According to DD-r2SCANH with spin-orbit coupling, orthorhombic La3GaO6 (space group Cmc21) has a calculated electronic band gap of 6.49 eV.
According to HSE06, rhombohedral CsBiF6 (cesium hexafluorobismuthate) (space group R-3) has a calculated electronic band gap of 5.31 eV.
According to r2SCAN+rVV10, hexagonal CuSeCN (copper(I) selenocyanate) (space group P63mc) has a min. optical phonon freq. (Γ point) of 17 1/cm and a maximum zone-center phonon frequency with LO-TO splitting of 2193 1/cm.
According to a calculation of effective masses (r2SCAN on HSE06's structure, without spin-orbit coupling), tetragonal RbSr2Nb3O10 (space group P4/mmm) has a separation ΔE between the top valence band and the next lower band at the hole band edge of 0.00 eV, a minimum energy separation to the next conduction band for states near the CBM of 0.43 eV and a minimum VB1–VB2 splitting over states near the VBM of 0.00 eV.
At the r2SCAN, for the best-conducting or the mean polarisation level, CaBi (space group Pm-3m) shows an energy of the first plasmon for the polarisation of highest conductivity or averaged over polarisations of 2.44 eV.
At the r²SCAN level, tetragonal BaIBr (barium bromoiodide) (space group P4/nmm) shows a net magnetic moment μ of 0.00 μ_B/atom.
At the r2SCAN+rVV10 level, monoclinic Cs2K8U5O20 (space group C2/m) (remark: without LO-TO splitting) shows a highest optical phonon frequency at Γ of 765 1/cm.
At the r²SCAN level, cubic BaRhP (space group P213) shows a √⟨v_F²⟩ of 4.16 10⁵ m/s.
According to r2SCAN+rVV10, NaCl-type mercury selenide has a net magnetic moment μ of 0.00 μ_B/atom.
Measurements on BaI2 (Pnma) find a cohesive energy of 244.8 kcal/mol (298 K). Measurements on BaI2 (orthorhombic, Pnma) find a density of 5.236 g/cm³. According to r2SCAN+rVV10, cubic BaI2 (barium iodide) (space group Fm-3m) has a D_calc of 4.63 g/cm^3, a formation energy with respect to competing phases of 34 meV atom⁻¹ and a crystal binding energy relative to isolated atoms of 3.77 eV atom⁻¹.
According to GGA-PBEsol, cubic CsHgSb (space group P213) has a D_calc of 6.52 g/cm^3.
At the DD-r2SCANH with spin-orbit coupling level, triclinic BaSr(TeO3)2 (space group P1) shows a DD-r²SCANH E_g(min. direct) − E_g(fundamental) of 0.08 eV.
At the r2SCAN+rVV10 level, tetragonal LiGaGeSe4 (space group I-4) shows a volume per atom of 24.8 Å^3/atom.
According to GGA-PBEsol, B2 thorium monotelluride has a resistivity of a square wire of width 8 nm at 300 K of 15.7 uOhm cm.
According to r²SCAN, tetragonal GaVO4 (gallium vanadate) (space group I41md) has a volume per atom of 9.8 Å^3/atom.
According to r2SCAN+rVV10, trigonal GaPBr (space group P-3m1) has a net magnetic moment μ of 0.00 μ_B/atom.
At the r²SCAN level, orthorhombic CsBrF4 (cesium tetrafluorobromate) (space group Immm) shows a high-frequency dielectric constant of 2.45, a min. optical phonon freq. (Γ point) of 41 1/cm and a maximum zone-center phonon frequency with LO-TO splitting of 567 1/cm.
At the GGA-PBEsol level, monoclinic NbMoTe4 (space group Cm) shows a logarithmic average phonon frequency ω_log of 8.0 meV, a λ_L (clean limit) of 154 nm, an intrinsic coherence length ξ_0 of 32 nm, a relative spread of the superconducting gap Δ_k across the Fermi surface of 91 % and a λ⟨ω²⟩ of 146 meV².
According to r²SCAN, orthorhombic TlCuO2 (space group Cmcm) has an electron effective mass of 3.02 mₑ.
At the r²SCAN level, trigonal Ag3O (space group P-31m) shows a net magnetic moment μ of 0.00 μ_B/atom.
At the HSE06 level, cubic TaRuAs (space group F-43m) shows a calculated electronic band gap of 1.33 eV.
According to r²SCAN, Cs2S2O7 (space group Cm) has a net magnetic moment μ of 0.00 μ_B/atom.
At the r²SCAN level, Rh3PtP2 (space group P-4m2) shows a volume per atom of 14.2 Å^3/atom.
In the lab, SrGaSn (P63/mmc) shows a volume of 27.91 Å³/atom (diffraction). At the HSE06 level, hexagonal SrGaSn (space group P63mc) shows a volume per atom of 28.9 Å^3/atom.
According to r2SCAN+rVV10, rhombohedral In2Sb2Te3Se2 (space group R-3m) has a volume per atom of 31.5 Å^3/atom.
At the r²SCAN level, hexagonal Mg2CuAl3 (space group P63/mmc) shows a D_calc of 3.18 g/cm^3, a formation energy with respect to competing phases of 15 meV atom⁻¹, a crystal binding energy relative to isolated atoms of 3.13 eV atom⁻¹ and a density of states at the Fermi level of 0.33 per eV per atom.
According to r²SCAN, orthorhombic Y2GeB2 (space group Cmmm) has a heat of formation of -0.61 eV atom⁻¹.
At the r²SCAN level, hexagonal TiVB (space group P-62m) shows a net magnetic moment μ of 0.00 μ_B/atom.
According to at 0 K, r2SCAN, trigonal SnB2O3F2 (space group P31m) has a maximum r_ij^S of 4.90 pm/V, a maximum clamped electro-optic figure of merit n³r of 27.8 pm/V and a maximum ratio of clamped n³r to the dielectric constant in the field direction of 3.40 pm/V.
At the time-dependent r2SCAN level, WReC (space group P3m1) shows a main EELS peak energy (TDDFT) of 27.8 eV.
According to r²SCAN, orthorhombic ZnBe(CN2)2 (space group C222) has a high-frequency dielectric constant of 3.55, a min. optical phonon freq. (Γ point) of 171 1/cm and a maximum zone-center phonon frequency with LO-TO splitting of 2281 1/cm.
According to a learned potential, harmonic, on a structure that the potential relaxed and DFT didn't, triclinic La2IClO6 (space group P1) (element: I) has a frequency of the softest zone-centre optic mode with a machine-learning interatomic potential (negative when imaginary) of 77 1/cm, an ω_max(Γ) (MLIP, no LO-TO splitting) of 768 1/cm, a lowest phonon frequency at cell-doubling wavevectors from a machine-learning potential (negative if imaginary) of 20 1/cm, a most negative phonon frequency (MLIP, 0 if no imaginary modes) of 0 1/cm, a phonon ω_max (MLIP) of 802 1/cm and a mean phonon frequency ⟨ω⟩ (MLIP) of 339 1/cm.